CuPt-ordered In2PAs (R3m), (11-20) surface, 4.2 Å film by PBE+D4 → electron affinity 3.56 eV
In2SbAs (P-4m2), neutral Sb vacancy (V_Sb), 32-atom simulation cell, with respect to the elemental phases by PET-MAD-S 1.6 (machine-learned potential) → formation energy 2.53 eV
LaPd2Zn (P63/mmc) by DFT-PBEsol (remark: without LO-TO splitting) → highest zone-center phonon frequency 193 cm⁻¹
La2ScAlO6 (R-3) by SevenNet-l3i5 (machine-learned potential) (remark: doubtful: the cell is unstable against strain in DFT) → bulk modulus 167 GPa
HfWZr4Ti2N8 (I4/mmm) by PET-OMat-S (machine-learned potential) → bulk modulus 261 GPa
CoNiB2 (Amm2), (010) slab, 4.3 Å thick film by DFT-PBEsol → mean distance to the nearest neighbour 1.921 Å, distance between the film's outermost nuclei 2.796 Å, shortest distance between two atoms 1.776 Å
Pb2TeSe (Pmc21), (110) surface, 12.9 Å film by DFT-PBEsol → calculated smallest direct gap 0.679 eV [lab value: bulk PbSe0.5Te0.5 (alloy, Fm-3m): band gap 0.3 eV (300 K, optical gap)]
cubic perovskite RbMgF3, Rb-site Sr (Sr_Rb), 25% Sr doping by DFT-PBEsol (remark: doubtful) → net spin moment of the cell 0.343 μB, largest spin moment on one atom 0.009 μB